Benchmark for LuRuB2 (Pnma)

Volume: calculated: r2SCAN meta-GGA 11.86 Å³/atom; DFT (PBEsol) 11.64 Å³/atom; DFT (PBE) 12 Å³/atom | expt.: 11.93 Å³/atom (diffraction)
Band gap: calculated: r2SCAN meta-GGA 0.00 eV; DFT (PBE) 0.00 eV; DFT (PBEsol) 0.00 eV | expt.: 0 eV (orthorhombic LuRuB2 type, a metal, no gap)
Debye temperature: calculated: r2SCAN meta-GGA 501 K | expt.: 487 K (from the low-temperature heat capacity)